Calculated properties

Experiment gives BiBaBS4 (C2/m) a band gap of 2.34 eV (experimental value quoted from Geng et al.). When BiBaBS4 (space group C2/m, no. 12) is calculated with DD-r²SCANH with spin-orbit coupling, the calculated band gap is 2.90 eV.

When VFeSr2O6 (space group Cmmm, no. 65) is calculated with r²SCAN+U, the volume is 11.7 Å³ per atom.

We ran HSE06 hybrid DFT on Hg3PI3 (space group Pm) and found that its calculated band gap is 1.71 eV.

When NbCo2Si (space group Fm-3m, no. 225) is calculated with r2SCAN meta-GGA, the density is 7.90 g/cm³, the energy above competing phases is 153 meV/atom, the cohesive energy is 5.50 eV/atom and the states at Fermi level is 0.30 per eV per atom.

We ran PBE+D3 on H2IBrO2 (space group P-1, no. 2) and found that its volume is 19.6 Å³ per atom.

When Al2Au2U (space group C2/m, no. 12) is calculated with r2SCAN meta-GGA, the formation energy is -0.38 eV per atom.

We ran r2SCAN meta-GGA on BeCu2Mg2Si (space group Ama2, no. 40) and found that its net magnetic moment is 0.00 μB per atom.

We ran r²SCANh on SnTiCa2O6 (space group P2_1/c, no. 14) and found that its formation energy is -2.98 eV per atom.

As measured, CuO (C2/c) has a density of 6.4 g/cm³ (293 to 298 K) and a cohesive energy of 741 kJ/mol (heats of formation). We ran r²SCAN+rVV10 on CuO (space group P4_2/mmc, no. 131) and found that its density is 6.20 g/cm³ and its cohesive energy is 4.28 eV/atom.

We ran r2SCAN meta-GGA on Cu2CsF7 (space group I4/mmm, no. 139) and found that its largest atomic moment is 1.10 μB, its magnetisation is 0.00 T and its lead of parallel spins over the best other order is -243 meV per magnetic atom.

We ran DFT (PBE) on Ta4NbB5 (space group Cmcm) and found that its formation energy is -0.82 eV per atom.

We ran HSE06 hybrid DFT on CaYO2(NO2) (space group Cm) and found that its net magnetic moment is 0.00 μB per atom.

We ran r2SCAN meta-GGA on CdAu2Tb (space group Fm-3m, no. 225) and found that its formation energy is -0.74 eV per atom.

When MoCa3As3 (space group R-3, no. 148) is calculated with r2SCAN meta-GGA, the calculated band gap is 0.65 eV.

We ran r²SCAN+D4 on AgCNO (space group Cmcm) and found that its formation energy is 0.37 eV per atom.

We ran DFT (PBE) on FeBa3O5 (space group I4/mcm, no. 140) and found that its volume is 17.6 Å³ per atom.

When Pr2AuSb4 (space group P-4m2) is calculated with DFT (PBEsol), the volume is 27.4 Å³ per atom.

We ran r2SCAN meta-GGA on Be3Cl2F4 (space group C2/c, no. 15) and found that its volume is 14.7 Å³ per atom.

When RbOH·H2O (space group Cmc2_1, no. 36) is calculated with r²SCAN+rVV10, the calculated band gap is 5.03 eV.

We ran HSE06 hybrid DFT on Zn2GeS4 (space group I-42m, no. 121) and found that its calculated band gap is 3.62 eV.

When Fe2NaO4 (space group P-1, no. 2) is calculated with r²SCAN+U, the calculated least direct gap is 1.14 eV.

When NiSrO2 (space group Cmcm, no. 63) is calculated with r²SCAN+U, the calculated least direct gap is 1.64 eV.

When AuBiS2 (space group C2/m, no. 12) is calculated with rev-vdW-DF2, the density is 7.78 g/cm³.

When PrRu2Al2B (space group P4/mmm) is calculated with DFT (PBE) (remark: 4f levels left out), the calculated band gap is 0.00 eV.

When Co8Si (space group I4/mmm) is calculated with r2SCAN meta-GGA, the volume is 10.8 Å³ per atom.

When NO3Br (space group P2_1/m, no. 11) is calculated with r²SCAN+D4, the formation energy is -0.07 eV per atom.

In experiments on WSe2 (P63/mmc), the cohesive energy is 5.13 eV per atom (heats of formation). In experiments on WSe2 (hexagonal, P63/mmc), the density is 9 g/cm³. We ran r²SCAN+rVV10 on WSe2 (space group P-6m2, no. 187) and found that its density is 8.39 g/cm³, its energy above competing phases is 27 meV/atom and its cohesive energy is 5.19 eV/atom.

When Pt5SbTe4 (space group R3m, no. 160) is calculated with r2SCAN meta-GGA, the density is 11.15 g/cm³, the energy above competing phases is 33 meV/atom, the cohesive energy is 4.35 eV/atom and the states at Fermi level is 0.44 per eV per atom.

When Na3B3O4(OH)4 (space group Cc) is calculated with an optimally tuned hybrid, the calculated band gap is 9.01 eV.

When PtBaS (space group P2_13, no. 198) is calculated with r2SCAN meta-GGA, the volume is 23.9 Å³ per atom.

When NbBaKO4 (space group C2/m, no. 12) is calculated with r²SCAN, of the electrons alone, the refractive index is 1.752 and the birefringence is 0.053.

When Li3PSe4 (space group P-43m, no. 215) is calculated with the Bethe-Salpeter equation (on r²SCAN's bands), the binding energy of the lowest singlet exciton by the Bethe-Salpeter equation is 1.303 eV, the height of the first bright exciton above the lowest singlet is 795 meV, the total oscillator strength of the first bright exciton is 0.43 per nm³, the best-polarised oscillator strength of the first bright exciton is 0.4 per nm³ and the height of the lowest singlet exciton above the lowest triplet is 332.6 meV.